| crystal | space group | case | functional | remark | calculated band gap [eV] | experimental value |
|---|---|---|---|---|---|---|
| NaLiZrSe3 | C2/m | +1.6% biaxial strain in the (001) plane | HSE06 | - | 2.01 | - |
| PtCd5 | P-62m | on the lattice of PtAg5 | HSE06 | - | 0.00 | - |
| SnGe3C2 | P3m1 | - | HSE06 | - | 0.00 | - |
| Cd4S2SeTe | P3m1 | - | HSE06 | - | 0.79 | - |
| Hg4ZnS2Te3 | R3m | - | PBEsol | - | 0.00 | - |
| Sc2Se3 | Immm | - | HSE06 | - | 1.49 | Sc2Se3 (Fddd): band gap = 2.13 eV |
| Ga3BN4 | P6_3mc | - | HSE12 | - | 4.16 | - |
| In2SeS | Cm | -2% uniaxial strain along [010] | LDA (VWN) | - | 1.08 | - |
| ZrReSeTe3 | P3m1 | - | rev-vdW-DF2 | - | 0.00 | - |
| ScGa2Al2N5 | R3m | +1% biaxial strain in the (0001) plane, other dimensions held | HSE06 | - | 3.66 | - |
| InGa3AlAs2Sb3 | Cm | - | HSE06 | - | 0.81 | - |
| MgS | Pmmn | - | HSE06 | - | 4.45 | - |
| NaZnSH | R-3m | on the lattice of NaZnSeH | DSH | - | 4.36 | - |
| CaAlSb | I4/mmm | on the lattice of CaMgSb | HSE12s | - | 0.00 | - |
| Au3VTe4 | P-43m | - | RS-DDH | - | 0.95 | - |
| CdO | P63mc | - | HSE03 | - | 0.80 | CdO (phase not stated): band gap = 0.84 eV (indirect) |
| Ga5P3As2 | Imm2 | - | M06-HF | - | 5.84 | GaAs0.4P0.6 (alloy, F-43m): band gap = 2.1 eV (300 K) |
| Pd2P4S5O7 | P1 | - | r2SCANh | - | 2.40 | - |
| Mg2ZnPb3Se3Te3 | P31m | - | rSCAN | - | 1.24 | - |
| Mg5ZnSSe2Te3 | Pm | - | HSE06 | - | 2.53 | - |
| TlCdRhBr6 | P312 | on the lattice of TlCdRhCl6 | HSE06 | - | 2.28 | - |
| HgHfCl6 | R-3 | +1.5% uniaxial strain along [0001] | LDA | - | 1.99 | - |
| Li3AgCl4 | R3m | -1% biaxial strain in the (0001) plane | DD-PBE0 | - | 6.02 | - |
| Cu3Sn | P6_3/mmc | -1% biaxial strain in the (0001) plane | LDA | - | 0.00 | unstrained Cu3Sn (phase not stated): band gap = 0 eV (a metal, no gap) |
| MgZn5O6 | P-3m1 | at 3 GPa | LDA | - | 1.39 | - |
| Be2CdHgSe4 | I-4 | - | r2SCAN | - | 1.71 | - |
| CuGePS | R3m | +2.25% shear strain between [1-100] and [11-20] | HSE06 | doubtful | 0.52 | - |
| Zn3SeS2 | Cc | - | DSH | - | 3.64 | - |
| YSc5WO12 | P1 | +2% biaxial strain in the (001) plane, other dimensions held | PBEsol | - | 3.21 | - |
| SrPb2Te3 | P-3m1 | - | TASK | - | 2.25 | - |
| RbSrTlCl6 | P312 | - | HISS | - | 4.32 | - |
| ScIrGa2 | Cmcm | at 4.5 GPa | PBEsol | - | 0.00 | - |